Computed values

Crystal  Space group  Case  Functional  Remark  Result  experiment
anatase O₂Ti  I4₁/amd  +2.4% strain along the [001] axis, no transverse cell relaxation  PET-MAD-S 1.6 (machine-learned potential)  -  lowest q = 0 optical phonon frequency ν_opt (minus sign if imaginary) 105.8 cm⁻¹  -
BiSbS3  -  sheet  GGA-PBE  -  IP 6.0 eV  -
P₂PbSi  R3m  at 4 gigapascals  PBE+rVV10L  -  calculated band gap 0.0 eV  -
HfO₄V  Pmc2₁  -  GGA-PBEsol  -  density of states N(E) averaged over approximately EF ± 0.4 eV 0.227 states/eV per atom; spin polarization P close to the Fermi level 76.27 %; largest atomic spin magnetic moment 0.728 Bohr magnetons  -
BiTe  P3̄m1  +2.4% biaxial strain parallel to (0001)  PBE+D3(BJ)  -  ε⊥ (normal to the (0001) plane) -2.668 %  -
CdHgS₂  P4̄m2  ε_[110] = +1%, uniaxial  MACE-MPA-0 (machine-learned potential)  -  lowest q = 0 optical phonon frequency ν_opt (minus sign if imaginary) 33.71 cm⁻¹  -
Ge₂IrNi₇Si₆  Pm  +3% biaxial strain parallel to (001)  GGA-PBEsol  -  density of states N(E) averaged over approximately EF ± 0.4 eV 0.309 states/eV per atom  -
Bi₂GeS₂Te₂  I4̄m2  at 2 gigapascals  r2SCAN meta-GGA  -  V/N 29 Å³ per atom  -
BrGeI  -  2D sheet, +0.5% equibiaxial in-plane strain  GGA-PBE  -  calculated band gap 2.3 eV  -
C₃Hf₂N₃Zr₄  C2/m  -1.2% biaxial strain parallel to (100)  GGA-PBE  -  density of states N(E) averaged over approximately EF ± 0.4 eV 0.247 states/eV per atom; E_strain 6.188 meV per atom; average in-plane normal stress (+ tensile, − compressive) -6.605 GPa  -
As₆Ga₇P  R3  -  PET-MAD-S 1.6 (machine-learned potential)  -  modulus of rigidity (Hill average) 41.22 GPa; Hill Young's modulus EH 102.0 GPa; elastic modulus C11 126.8 GPa; elastic modulus C12 37.45 GPa; elastic modulus C13 29.39 GPa; elastic modulus C33 135.2 GPa  -
NiO₃Sc  R3  -  GGA-PBEsol  doubtful: the cells may be in different spin or electronic states, so their differences needn't come from the stated change  density of states N(E) averaged over approximately EF ± 0.2 eV 0.856 states/eV per atom; spin polarization P close to the Fermi level -3.02 %; largest atomic spin magnetic moment 0.737 Bohr magnetons  -
ZrPtGe  F-43m  -  GGA-PBEsol  -  lattice parameter a 6.133 Å; ρ 10.33 g cm⁻³; mean nearest-neighbour distance 2.656 Å; d_min(Zr–first shell) 2.656 Å; distance from zirconium to the furthest atom in its first coordination sphere 2.656 Å  -
AgFe5O8  Pmna  -  PBE+U  -  largest atomic spin magnetic moment 4.240 Bohr magnetons  -
Pb₃S₆W  Fm3̄m  -  PET-OMat-S (machine-learned potential)  -  V/N 26 Å³ per atom  -
BrOV  -  2D sheet, +0.75% equibiaxial in-plane strain  r2SCAN meta-GGA  -  E_vac − E_CBM 5.3 eV  -
PtS₇SeSn₃  R3m  +1% strain along the [0001] axis, no transverse cell relaxation  r2SCAN meta-GGA  doubtful  orientationally averaged electronic relative permittivity εr,∞ 7.279; static refractive index n(0) averaged over directions 2.698  -
Ag₄NaSb₂  R3̄m  -  GGA-PBE  -  density of states N(E) averaged over approximately EF ± 0.2 eV 0.300 states/eV per atom  -
FeCu3  P4/mmm  -  revPBE  -  density of states N(E) averaged over approximately EF ± 0.4 eV 0.954 states/eV per atom; largest atomic spin magnetic moment 2.764 Bohr magnetons  -
N₂ScY  P4/mmm  -  r2SCAN meta-GGA  -  heat of formation -2.0 eV per atom  -
Mo2S3Se  P-6m2  -  HSE06@PBE  -  calculated band gap 1.2 eV  Mo2S3Se (alloy, P63/mmc): optical gap = 1.79 eV (1 layer, photoluminescence)
N₈PbSi₅  R3̄m  -  SevenNet-l3i5+D3(BJ) (machine-learned potential)  -  modulus of rigidity (Hill average) 164.0 GPa; Hill Young's modulus EH 398.4 GPa; elastic modulus C11 508.5 GPa; elastic modulus C12 154.2 GPa; elastic modulus C13 110.0 GPa; elastic modulus C33 366.4 GPa  -
C₈Rb  P6/mmm  +2% biaxial strain in (0001), no Poisson relaxation  GGA-PBEsol  -  mean nearest-neighbour distance 1.646 Å; d_min(Rb–first shell) 3.143 Å; distance from rubidium to the furthest atom in its first coordination sphere 3.143 Å  -
AgMo₂Pt  Pmm2  -  PET-OMAD-S (machine-learned potential)  -  heat of formation 0.1 eV per atom  -